DFT-PBEsol predicts that the (10-10) surface plane of RhCo (R-3m) (slab thickness = 5.3 Å) has a magnetic moment per atom of 1.2 μ_B/atom.
DFT-PBE predicts that a (11-20) slab of CoPt (film thickness ~8 Å, {110}-oriented with respect to the parent cubic axes, Ni in place of the outermost Co) has a magnetic moment per atom of 1.0 μ_B/atom.
DFT-r2SCAN predicts that a (10-10) film of ZrN (about 8 Å thick, with Mo for the outermost Zr) has a magnetic moment per atom of 0.2 μ_B/atom.
DFT-PBE predicts that the (11-20) surface plane of IrCo (R-3m) (slab thickness = 7.8 Å) has a magnetic moment per atom of 0.9 μ_B/atom.
rVV10 gives a (001) slab of FeSb2 (thickness ~8 Å, Ni replacing the outermost Fe atoms) a magnetic moment per atom of 0.2 μ_B/atom.
revPBE gives a (010) slab of CrMnAs2 (approximately 12 Å thick, indexed in the ordered unit cell, with V on the outermost Cr sites) a magnetic moment per atom of 0.9 μ_B/atom.
DFT-PBE gives LiNbO3-type MnTiO3 (remark: not the ground state) a magnetic moment per atom of 1.0 μ_B/atom.
DFT-r2SCAN predicts that the (100) surface of TiNbO4 (P-421m) (4.8 Å film) has a magnetic moment per atom of 0.2 μ_B/atom.
DFT-PBEsol predicts that Mn3Fe3GaAs (P-4m2) has a magnetic moment per atom of 1.5 μ_B/atom.
DFT (LDA) predicts that the (110) surface plane of TaMn2Al (Fm-3m) (slab thickness = 8.4 Å) has a magnetic moment per atom of 0.6 μ_B/atom.
DFT-PBE gives hcp Co a magnetic moment per atom of 1.6 μ_B/atom. In experiments on it, the saturation moment per atom is 1.72 μB (single crystal, Magnetization curves down to 2.4 K).
DFT (LDA) gives FeNiI4 (P21/m) a magnetic moment per atom of 1.0 μ_B/atom.